Simulation summary

Compound; Symmetry; System; Method; Remark; Result; experiment
alpha-SnSe; -; shear strain of +3.38% between the [010] and [001] directions; vdW-DF2; -; calculated bandgap energy 0.82 eV; unstrained SnSe (Pnma): band gap = 0.9 eV (indirect)
TaPd; P4/nmm; -; PBEsol; -; "density of electronic states g(E) within roughly 0.2 eV on either side of the Fermi level 0.550 states/eV per atom; mean carrier speed at the Fermi energy 4.489 10⁵ m/s"; -
Ba4SiGe3; Cm; -0.8% uniaxial strain along [010]; MACE-MPA-0 (machine-learned potential); -; average volume per atom 33.0 Å^3/atom; -
Ca2 F2 Te1; P-3m1, trigonal; under biaxial strain of -1.5% in the (11-20) plane; vdW-DF2; -; calculated bandgap energy 1.38 eV; -
Li2 Mg1 Na2 Te4 Zn1; Cm, monoclinic; under uniaxial strain of +2.4% in the [010] direction; PBE0; -; calculated bandgap energy 2.56 eV; -
NbZn2Al; P4/mmm; -; optB88-vdW; -; formation enthalpy -0.31 eV atom⁻¹; -
Ag5 Ta1 Zn4; P4/mmm, tetragonal; -; vdW-DF-cx; -; density of electronic states g(E) within roughly 0.2 eV on either side of the Fermi level 0.382 states/eV per atom; -
Mg1 O2 Zn1; Cm, monoclinic; -; r2SCAN; -; smallest separation between any zinc atom and another atom 1.968 Å; -
C11H15CuCl2N2O2; P1, triclinic; under an applied pressure of 4 GPa; r²SCAN+D3(BJ); -; volumetric strain -14.41 %; -
C6H6BrN; P21/m, monoclinic; under an applied pressure of 6 GPa; rVV10; doubtful; mh* (harmonic average over directions) 2.258 mₑ; -
Ru1 Se4; C2/m, monoclinic; under biaxial strain of +1.5% in the (001) plane; rev-vdW-DF2; -; average volume per atom 21.7 Å^3/atom; -
pyrite-type PtN2; -; +1.5% axial strain along [001] at fixed cross-section; mTASK; doubtful; mh* (harmonic average over directions) 0.227 mₑ; -
HfRh4In2Si; P4/mmm; +2% biaxial strain in the (001) plane, other dimensions held; PBEsol; -; "density of electronic states g(E) within roughly 0.2 eV on either side of the Fermi level 0.549 states/eV per atom; E(ε) − E(0) 15.12 meV/atom; average in-plane stress (tensile positive) 7.515 GPa"; -
Ag2 Ge4 O9; Pca21, orthorhombic; -; WC; doubtful: it includes the strain energy of another functional's geometry; formation enthalpy -1.17 eV atom⁻¹; -
Mg2 N4 Si1 Sn1; I-42m, tetragonal; under uniaxial strain of +1% in the [001] direction; vdW-DF2; -; calculated direct gap Eg,dir 2.034 eV; -
Al1 As1 In4 Sb4; R3m, rhombohedral; -; HSE06; -; average volume per atom 32.5 Å^3/atom; -
Al2 Ca2 Li5; P4/mmm, tetragonal; -; PBEsol+SOC; doubtful; density of electronic states g(E) within roughly 0.2 eV on either side of the Fermi level 0.519 states/eV per atom; -
Rh5 Ru1 Ti2; I4/mmm, tetragonal; -; BEEF-vdW; -; calculated bandgap energy 0.00 eV; -
Zr2CrMnFe2; Cmcm; -; PET-OMat-S (machine-learned potential); -; formation enthalpy -0.18 eV atom⁻¹; -
Pt7 Ru2; P-31m, trigonal; -; HSE06; -; density of electronic states g(E) within roughly 0.2 eV on either side of the Fermi level 1.063 states/eV per atom; -
O2 Si1; I41/amd, tetragonal; initial space group I41/amd; SCAN+rVV10; -; calculated direct gap Eg,dir 6.408 eV; O2 Si1 (P42/mnm): optical gap = 8.75 eV (single crystal, 290 K, optical absorption threshold)
Mo3 Ta4 W2; P-3m1, trigonal; -; r2SCAN; -; formation enthalpy -0.15 eV atom⁻¹; -
Al1 As7 B6; R3, rhombohedral; -; GFN1-xTB (tight binding); -; "elastic constant C33 300.6 GPa; elastic constant C44 88.95 GPa; Poisson's ratio νH in the Hill approximation 0.210; Vickers hardness HV from an empirical formula 14.93 GPa; polycrystalline P-wave velocity 7.204 km s⁻¹; aggregate shear-wave velocity VS 4.366 km s⁻¹"; -
Ni2GeO4; Fd-3m; +1.5% uniaxial strain along [110]; HSE06; -; "max. atomic spin moment ms 1.714 Bohr magnetons; E(ε) − E(0) 1.696 meV/atom; longitudinal stress in uniaxial tension (+) or compression (−) 3.653 GPa"; unstrained Ni2GeO4 (cubic, Fd-3m): ordered moment = 2.2 μB (for Ni, 4.2 K)
ReWCr10; P-1; +2% biaxial strain in the (001) plane; BEEF-vdW; -; density of electronic states g(E) within roughly 0.4 eV on either side of the Fermi level 0.941 states/eV per atom; -
S2 Se2 Ta1 V1; R3m, rhombohedral; -; optB88-vdW; doubtful: it includes the strain energy of another functional's geometry; formation enthalpy -1.05 eV atom⁻¹; -
Cd1 Mg2 Se4 Sn1; Fmmm, orthorhombic; -; SevenNet-l3i5 (machine-learned potential); -; formation enthalpy -0.79 eV atom⁻¹; -
Al2 Ta5 W1; P-4m2, tetragonal; -; EAM (force field); -; average volume per atom 18.2 Å^3/atom; -
ZnPbH6; R-3m; -; PBEsol; -; formation enthalpy 0.49 eV atom⁻¹; -
Ag6 Hf1 Mg3 Ti2; Cmmm, orthorhombic; under uniaxial strain of -2% in the [100] direction; HSE06; -; calculated bandgap energy 0.00 eV; -
Ni7 Rh3; C2/m, monoclinic; under biaxial strain of +2% in the (100) plane; PBEsol; -; "a 12.75 Å; lattice parameter b 3.650 Å; unit-cell parameter c 5.160 Å; crystallographic density Dx 10.16 g/cc; mean NN distance 2.480 Å; shortest Rh–neighbor distance in the first coordination shell 2.485 Å"; -
Ga4 La1 Rh1 Si2; P4/mmm, tetragonal; keeping the LaRhAl4Si2 lattice; r2SCAN; -; "mean NN distance 2.557 Å; average nearest-neighbor distance at the 9-coordinate Ga site 2.778 Å"; -